Task: estimate the HSE result for TmAl3C3 (space group P63/mmc, No. 194) (remark: 4f levels left out).
Answer: calculated lowest direct bandgap 1.93 eV

Q: What does r²SCAN give for K2CdGeS4 (space group I-42m, No. 121)?
A: The shear elastic modulus is 15 GPa and the Young's modulus (Y) is 38 GPa.

Task: estimate the r²SCAN result for NaBC (space group P63/mmc, No. 194).
Answer: mass density 2.66 g/cm³ and energy relative to competing phases 34 meV per atom

Task: estimate the r²SCAN+rVV10 result for InSbBr6 (space group C2, No. 5).
Answer: mass density 4.60 g/cm³, energy relative to competing phases 15 meV per atom and cohesion energy 2.61 eV atom⁻¹

Task: estimate the PBEsol, from the optical spectrum result for Y10In3Bi3 (space group P-62m, No. 189) (wavelength: 633, thickness: 10).
Answer: intraband plasma energy ħω_p 1.55 eV

Q: What does r²SCAN give for a (001) slab of Ni6Zn5Al (space group P2/m, No. 10) (no spin)?
A: The E_vac − EF is 4.85 eV.

Task: estimate the r²SCAN result for ScAl2B6 (space group Pbam, No. 55).
Answer: net magnetization 0.00 μ_B/atom

Task: estimate the HSE result for ordered Sc0.25Al0.75N (space group Amm2, No. 38).
Answer: net magnetization 0.00 μ_B/atom

As measured, AlNbO4 (C2/m) has a thermal conductivity of 2 W/(m K) (polycrystal, 90.6% dense, 298 K, laser flash with DSC heat capacity).
Task: estimate the Boltzmann equation in the hybrid HSE06 result for monoclinic AlNbO4 (temperature: 300).
Answer: average κL at room temperature (HSE06, BTE) 17.39 W/mK, smallest eigenvalue of κ_lat (HSE06, phonon BTE, T = 300 K) 15.04 W/mK, κL anisotropy (max/min) at room temperature from the HSE06 phonon BTE 1.45, HSE06-BTE average phonon linewidth normalized by frequency at room temperature 1.32 % and proportion of lattice thermal conductivity due to interband phonon tunnelling at room temperature (Boltzmann transport, HSE06) 2.37 %

Task: estimate the r²SCAN result for LiScTeSe (space group P3m1, No. 156).
Answer: net magnetization 0.00 μ_B/atom

Q: What does Boltzmann equation in PET-OMat, on a structure that the potential relaxed and DFT didn't give for SrV2O5 (space group Pmmn, No. 59) (temperature: 300)?
A: The mean frequency-normalised phonon linewidth at room temperature from MLIP-based Boltzmann transport is 1.77 %, the wave-like tunneling fraction of κL at room temperature from the Boltzmann transport equation with a machine learning potential is 4.72 %, the Γ_4ph/Γ_total of heat-carrying modes (300 K, BTE, ML potential) is 6.6 % and the phonon mean-free-path at a normalised accumulated thermal conductivity of 0.5 at room temperature (Peierls–Boltzmann equation, ML interatomic potential) is 18.2 nm.

Q: What does optB86b-vdW give for LiSb2Te4 (space group R-3m, No. 166)?
A: The volume per atom is 29.6 A^3/atom.